Calculated properties

tetragonal LaOF (P4/nmm) / r²SCAN / calculated energy band gap: 4.73 eV
monoclinic Li3Al2(PO4)3 (C2, monoclinic) / HSE / calculated energy band gap: 6.69 eV
trigonal Rb2C6I (P-3m1, trigonal) / r²SCAN / calculated energy band gap: 0.00 eV
monoclinic ordered Hf0.5Zr0.5O2 (P21/m, monoclinic) / HSE / calculated energy band gap: 4.68 eV
orthorhombic Tl2SnS3 (Pnma, orthorhombic) / HSE / calculated energy band gap: 1.63 eV [measured: Tl2SnS3 (monoclinic, C2/m): band gap 1.44 eV]
rhombohedral CuMgI3 (R-3m, rhombohedral) / HSE / calculated energy band gap: 3.08 eV
monoclinic K3P7S19 (P21, monoclinic) / DD-r²SCANH / calculated energy band gap: 3.48 eV
Re4CoOs2Ir (Amm2) / r²SCAN / calculated energy band gap: 0.00 eV
monoclinic Na3ScBr6 (P21/c, monoclinic) / HSE / calculated energy band gap: 4.58 eV
trigonal CsLuW2O8 (P-3m1, trigonal) / HSE / calculated energy band gap: 6.35 eV
antifluorite Ca2Si / evGW0 / calculated energy band gap: 1.37 eV [measured: Ca2Si (Pnma): band gap 0.9 eV (298 K, from conductivity slope or optical absorption edge, not stated which)]
tetragonal MgMn5As4 (P-4m2, tetragonal) / r²SCAN / calculated energy band gap: 0.61 eV
β-NaVO3 (Pnma, orthorhombic) / HSE / calculated energy band gap: 4.69 eV [measured: NaVO3 (C2/c): band gap 3.1 eV (powder, 295 K, diffuse reflectance)]
triclinic LiCuPd2Cl6 (P-1, triclinic) / r²SCAN+rVV10 / calculated energy band gap: 0.72 eV
monoclinic Be4OF6 (C2, monoclinic) / DD-r²SCANH / calculated energy band gap: 14.15 eV
NaRe3O2N4 (C2/c) / r²SCAN / calculated energy band gap: 0.30 eV
orthorhombic Cs2ZnSn (Cmcm, orthorhombic) / HSE06 with spin-orbit coupling / calculated energy band gap: 1.07 eV
rhombohedral RhSn4 (R-3m, rhombohedral) / GGA-PBE / calculated energy band gap: 0.00 eV
tetragonal Cs2RbCuO2 (P42/mnm, tetragonal) / HSE / calculated energy band gap: 2.81 eV
rhombohedral Sr3(AsO4)2 (R-3m, rhombohedral) / r²SCAN / calculated energy band gap: 5.03 eV
cubic Cd3P2 (Pn-3m, cubic) / HSE / calculated energy band gap: 0.00 eV [measured: Cd3P2 (P42/nmc): band gap 0.5 eV (bulk)]
NaBeP (P63/mmc) / HSEsol / calculated energy band gap: 2.11 eV
tetragonal EuCu4P3 (P4/mmm, tetragonal) / r²SCAN / calculated energy band gap: 0.00 eV
YTeBr (Pmmn) / HSE / calculated energy band gap: 2.02 eV